SrAuGa2Sn [Imm2] by DFT-HSE06 → theoretical band gap 0.0 eV
tetragonal Cu$_3$In$_3$Se$_8$Si [P$\bar{4}$], on the lattice of Cu3Ga3SiSe8 by GW (G0W0 from r2SCAN) → theoretical band gap 1.2 eV
monoclinic AuGaSe$_2$ [C2], on the lattice of AuInSe2 by evGW0@PBEsol → theoretical band gap 1.1 eV
tetragonal LaPPd$_5$ [P4/mmm] by DFT-HSE06 → theoretical band gap 0.0 eV
trigonal BaO$_6$Ta$_2$ [P$\bar{3}$1m], +1.6% biaxial strain in the (0001) plane by DFT-r2SCAN → theoretical band gap 4.5 eV; vs measured: unstrained BaO6Ta2 (orthorhombic): band gap 4.1 eV
hexagonal TeZn [P6$_3$mc] by DD-r2SCANH → theoretical band gap 2.5 eV; vs measured: TeZn (cubic, F-43m): band gap 2.28 eV (300 K, direct)
monoclinic LiLu$_2$O$_6$Ru [P2$_1$/c], -1.6% uniaxial strain along [010] by DFT-HSE06 → theoretical band gap 2.2 eV
Na2Se5 [C2/m] by DFT-HSE06 → theoretical band gap 1.1 eV
rhombohedral AuGa$_2$La [R$\bar{3}$m] by HSE12s → theoretical band gap 0.0 eV
trigonal HgSe [P3$_2$21], -0.75% uniaxial strain along [1-100] by SCAN0 → theoretical band gap 2.9 eV; vs measured: unstrained HgSe (F-43m): band gap 0.0 eV (zero-gap material)
RbC [P-62m] by GW (G0W0 from PBEsol) → theoretical band gap 5.5 eV
hexagonal BaClHO [P6$_3$mc], on the lattice of BaHOBr by DFT-HSE06 → theoretical band gap 6.2 eV
tetragonal Ni$_3$Sn [I4/mmm], -3% biaxial strain in the (110) plane by DFT-r2SCAN → theoretical band gap 0.0 eV; vs measured: unstrained Ni3Sn (P63/mmc): band gap 0 eV (a metal, no gap)
trigonal HfSSe [P3m1], -3% biaxial strain in the (0001) plane by AK13 → theoretical band gap 1.0 eV
tetragonal CuHfPt$_2$ [I4/mmm] by DFT-r2SCAN → theoretical band gap 0.0 eV
tetragonal ordered RbNa$_{0.5}$Li$_{0.5}$Se [P$\bar{4}$m2], on the lattice of Cs2NaLiSe2 by WC → theoretical band gap 1.9 eV